Measurements on NaCl (rock salt, Fm-3m) find a density of 2.18 g/cm³ (298 K).
Task: estimate the r2SCAN result for NaCl (space group P63/mmc).
Answer: lattice constant a 4.721 Å, lattice constant c 5.574 Å, density 1.804 g/cm³, mean distance to the nearest neighbour 2.726 Å and mean distance from Na to its 5 nearest neighbours 2.750 Å

Q: What does PBEsol give for Hf3RuIn2 (space group No. 123)?
A: The lowest optical phonon at the zone centre (negative if imaginary) is 45.34 cm⁻¹, the resistivity from phonons at 300 K (in the basal plane) is 61.52 μΩ cm, the resistivity from phonons at 300 K (along c) is 116.7 μΩ cm, the electron-phonon coupling constant λ is 1.026 and the electrons' mean free path at 300 K is 3.299 nm.

When unstrained InP (F-43m) is measured, the volume is 25.03 Å³/atom (diffraction).
Task: estimate the Vashishta (force field) result for WZ InP (uniaxial [11-20] strain of -2.4%).
Answer: volume 25.5 Å³ per atom

Q: What does optB88-vdW give for Sc2PdCu (space group No. 123) (remark: without LO-TO splitting)?
A: The highest zone-center phonon frequency is 251 cm⁻¹.

Experiment gives ZnTiO3 (R-3) a density of 5.12 g/cm³ (298 K).
Task: estimate the r2SCAN result for ZnTiO3 (space group No. 36).
Answer: lattice constant a 3.020 Å, lattice constant b 13.71 Å, lattice constant c 5.093 Å, density 5.080 g/cm³ and mean distance to the nearest neighbour 1.890 Å

Task: estimate the PET-OMat-S (machine-learned potential) result for Y2Ga2AlN5 (space group R-3m).
Answer: formation energy -0.82 eV per atom

Task: estimate the HISS result for Sc2GeSe (space group No. 166) (+1.12% [0001]/[1-100] shear strain).
Answer: density of states within about 0.2 eV of the Fermi level 0.094 states/eV per atom, energy relative to the unstrained cell 0.518 meV/atom and shear stress 0.712 GPa

Task: estimate the SevenNet-l3i5 (machine-learned potential) result for HgSe (space group P3221) (-2.25% uniaxial strain along [1-100]).
Answer: energy relative to the unstrained cell 0.468 meV/atom and uniaxial stress, positive in tension -0.228 GPa

Q: What does r²SCAN+rVV10 give for Zr2Ge (space group No. 140)?
A: The density of states within about 0.2 eV of the Fermi level is 0.435 states/eV per atom.

Task: estimate the r2SCAN result for Rb2KTeH (space group No. 123) (uniaxial [100] strain of +1%).
Answer: lattice constant c 5.439 Å, density 3.307 g/cm³, mean distance to the nearest neighbour 2.984 Å, shortest distance from H to its first shell of neighbours 2.719 Å, longest distance from H to its first shell of neighbours 2.810 Å and mean transverse strain -0.125 %

Q: What does HISS+SOC give for BeZn3Te4 (space group No. 160) (+6.75% [1-100]/[0001] shear strain)?
A: The calculated smallest direct gap is 2.541 eV.

Task: estimate the PET-OMat-S+D3(BJ) (machine-learned potential) result for SrMg2N2 (space group No. 164).
Answer: volume 14.2 Å³ per atom

Task: estimate the r²SCAN+SOC result for ordered Hf0.5Zr1.5TaN3 (space group No. 187).
Answer: volume 11.4 Å³ per atom

Task: estimate the r²SCAN-L result for GaAl5P6 (space group P-4m2).
Answer: volume 20.3 Å³ per atom

Task: estimate the BEEF-vdW result for Zr4Ag3In (space group No. 123).
Answer: density of states within about 0.2 eV of the Fermi level 1.059 states/eV per atom

Task: estimate the HISS result for NbV2Si6 (space group No. 21).
Answer: volume 12.9 Å³ per atom

Q: What does rigid-ion Morse (force field) give for ordered Ba0.5Ca0.5O (space group No. 51) (remark: doubtful: the cell and its end members may not have kept one structure)?
A: The energy of mixing from BaO and CaO in the P63/mmc structure is 177.7 meV/atom.

Task: estimate the r2SCAN result for NiVP2 (space group No. 194).
Answer: resistivity at 300 K 25.4 μΩ cm

Q: What does PBEsol give for Ge3N2O3 (space group Cmcm)?
A: The elastic Debye temperature is 606.3 K.

Q: What does PBEsol give for SrAuZnSi2 (space group F222)?
A: The density of states within about 0.4 eV of the Fermi level is 0.232 states/eV per atom.

Q: What does LDA give for SrTl (space group No. 221) (fixed SrCd cell) (remark: without LO-TO splitting)?
A: The highest zone-center phonon frequency is 105 cm⁻¹.

Task: estimate the AM05+SOC result for WMnMoAl (space group No. 216).
Answer: density of states within about 0.2 eV of the Fermi level 0.821 states/eV per atom, largest spin moment on one atom 1.785 μB and largest orbital moment on one atom, in size 0.061 μB

Q: What does mTASK give for YScInN3 (space group No. 44) (remark: doubtful)?
A: The hole mass (harmonic mean over directions) is 0.607 m_e.

In the lab, unstrained TiCu (P4/nmm) shows a volume of 14.22 Å³/atom (diffraction).
Task: estimate the optB88-vdW result for γ-TiCu (-3% biaxial strain parallel to (110)).
Answer: volume 13.7 Å³ per atom